Simulation summary

Zr2N2O (101) in I4/mmm, no. 139, 3.8 Å thin film / DFT (r2SCAN) / conduction band minimum below the vacuum level 2.0 eV
In4AsNSb2 in Pm / PET-OMat-S (machine-learned potential) / V/N 29 A^3/atom
Li2AgVS3Se in Cm, no. 8 / SCAN (remark: doubtful) / me* 2.74 m_e
Si3C (11-20) in P-6m2, no. 187, 6.8 Å thin film / hybrid DFT (HSE06) / IP 5.2 eV
Sr4Au2N in I4/mmm, (100) surface, 7.6 Å film / rev-vdW-DF2 / electron work function 2.6 eV
Pd2AuCu3 in P4/mmm, no. 123 / hybrid DFT (HSE06) / average DOS within approximately ±0.4 eV of the Fermi level 0.180 states/eV per atom
CrSb3Se6S2 in C2/m, no. 12 / hybrid DFT (HSE06) / maximum spin magnetic moment on a single atom 2.972 μ_B
Hg3ZrS2Cl6 in P21/c, no. 14, point defect Au_Hg (site 1 of 2), substituted fraction x = 1/6 / DFT (PBEsol) / lattice parameter a 6.592 Å / unit cell dimension b 7.273 Å / c-axis lattice parameter 13.03 Å / average distance from the dopant site to its 2 nearest neighbors 2.359 Å / relative change in mean atomic volume -4.222 %
BiSeBr in P63mc, no. 186 / HSE06+D3 / theoretical lowest direct band-gap energy E_dir 2.018 eV [observed: BiSeBr (Pnma): smallest direct gap 1.54 eV (film, room-temperature photoluminescence peak)]
BeZnS2 (100) in Pmn21, no. 31, 10.8 Å thin film / rev-vdW-DF2+U / theoretical energy gap 3.2 eV
AlBNP in P3m1, no. 156 / hybrid DFT (HSE06) / V/N 11 A^3/atom
MnAgZn (110) in P4/nmm, no. 129, 7.9 Å thin film / DFT (PBEsol) / average DOS within approximately ±0.2 eV of the Fermi level 0.777 states/eV per atom